Q: What does HSE06 give for SrNiAgGa (R3m) (lattice parameters set to SrNiCuGa values)?
A: The computed energy band gap is 0.00 eV.

Task: estimate the PBEsol result for Mg2Cu6C (Fm-3m).
Answer: ΔHf 0.16 eV per atom

Q: What does r2SCAN+D3(BJ) give for CuSiO3 (Pmma) (remark: not the ground state; doubtful)?
A: The lowest zone-center optical phonon frequency (negative if imaginary) is 45.02 cm⁻¹.

Task: estimate the PBEsol result for CaInMnF6 (P312).
Answer: ΔHf -2.68 eV per atom

Q: What does HSE06 give for ordered NaMg0.5Zn0.5As (P-4m2) (remark: without LO-TO splitting)?
A: The highest optical phonon frequency at Γ is 287 cm⁻¹.

Q: What does r²SCAN give for SrCaNCl (R3m)?
A: The lowest zone-center optical phonon frequency (negative if imaginary) is 117.9 cm⁻¹, the orientation-averaged phonon thermal conductivity at room temperature is 4.642 W m⁻¹ K⁻¹, the basal-plane (⊥ c) lattice thermal conductivity at room temperature is 5.704 W m⁻¹ K⁻¹, the c-axis lattice thermal conductivity at room temperature is 2.517 W m⁻¹ K⁻¹ and the directionally averaged lattice thermal conductivity at room temperature without isotope scattering is 4.746 W m⁻¹ K⁻¹.

Q: What does r²SCAN give for Nb2ZnC (P63/mmc) (+2% (10-10) biaxial strain)?
A: The lattice parameter c is 13.91 Å, the density ρ is 7.334 g/cm^3, the average nearest-neighbor distance is 2.353 Å, the shortest C–neighbor distance in the first coordination shell is 2.170 Å, the distance from carbon to the furthest atom in its first coordination sphere is 2.192 Å and the lattice strain perpendicular to the (10-10) planes is -1.406 %.

Task: estimate the PBEsol result for L21 TiFe2Ga.
Answer: density of states N(E) averaged over approximately EF ± 0.2 eV 0.882 states/eV per atom, mean carrier speed at the Fermi energy 1.973 10⁵ m/s, spin polarization near the Fermi level -78.33 % and max. atomic spin moment ms 0.564 Bohr magnetons

Task: estimate the LDA result for LaNaOSe (P4/nmm) (lattice parameters set to LaAgOSe values).
Answer: computed energy band gap 2.81 eV

Task: estimate the TASK result for Rb2AuCuSe2 (C2/m) (remark: doubtful).
Answer: direction-averaged hole mass mh (harmonic mean) 0.524 m_0

Task: estimate the SevenNet-l3i5 (machine-learned potential) result for TiTa2NbC4 (P4/mmm).
Answer: lowest zone-center optical phonon frequency (negative if imaginary) 91.72 cm⁻¹

Q: What does OFR2 give for VMo2N3 (R32)?
A: The density of states N(E) averaged over approximately EF ± 0.4 eV is 0.528 states/eV per atom and the formation energy referenced to the P-6m2 phases of MoN and VN is -22.98 meV per atom.

Task: estimate the PBEsol result for Mg4CdZnO6 (P-3m1) (-1.6% uniaxial strain along [0001]).
Answer: atomic volume 9.9 A^3/atom

Task: estimate the DD-PBE0 result for MgHgZnCdTe4 (Cm) (-3% biaxial strain in the (010) plane).
Answer: computed energy band gap 1.29 eV

Task: estimate the r²SCAN result for Ag2HfWO6 (R-3).
Answer: orientationally averaged electronic relative permittivity εr,∞ 6.170, static refractive index n(0) averaged over directions 2.484 and birefringence Δn (ne − no) -0.009

Task: estimate the HSE06 result for K4H2ClBr (P2/m) (+1.5% biaxial strain in the (001) plane).
Answer: computed direct band gap 4.683 eV, strain energy per atom 1.040 meV per atom and mean in-plane stress σ∥ (positive = tensile) 0.375 GPa

Task: estimate the r²SCAN result for löllingite-type RuAs2 (under uniaxial strain of +3% in the [001] direction).
Answer: atomic volume 17.2 A^3/atom
In the lab, unstrained RuAs2 (Pnnm) shows a volume of 16.61 Å³/atom (diffraction).

Task: estimate the PET-OMat-S (machine-learned potential) result for BaTl2Se4 (Cccm).
Answer: ΔHf -0.74 eV per atom

Q: What does PET-MAD-S 1.6 (machine-learned potential) give for YNbSn (P4/nmm) (remark: without LO-TO splitting)?
A: The highest optical phonon frequency at Γ is 193 cm⁻¹.

Task: estimate the PBEsol+DMFT result for MgFe2O3 (Immm).
Answer: largest paramagnetic-state d-shell local moment at long times 3.842 Bohr magnetons and largest instantaneous d-shell moment m_inst 3.862 Bohr magnetons

Q: What does PBEsol give for ScSbO4 (Cmmm) (-1% (010) biaxial strain)?
A: The atomic volume is 11.7 A^3/atom.

Q: What does r²SCAN give for FeRhSi2 (P4/mmm)?
A: The density of states N(E) averaged over approximately EF ± 0.2 eV is 0.386 states/eV per atom, the mean carrier speed at the Fermi energy is 4.609 10⁵ m/s, the spin polarization near the Fermi level is 48.74 % and the max. atomic spin moment ms is 1.335 Bohr magnetons.

Task: estimate the G0W0+BSE result for Sr2CaO3 (P-3m1) (+1% biaxial strain in the (0001) plane, other dimensions held).
Answer: refractive index at λ = 589 nm from the Bethe–Salpeter equation 1.957

Task: estimate the HSE06 result for HfRh2Pt (P4/mmm) (lattice parameters set to HfRh2Ni values).
Answer: density of states N(E) averaged over approximately EF ± 0.2 eV 0.383 states/eV per atom and mean carrier speed at the Fermi energy 6.804 10⁵ m/s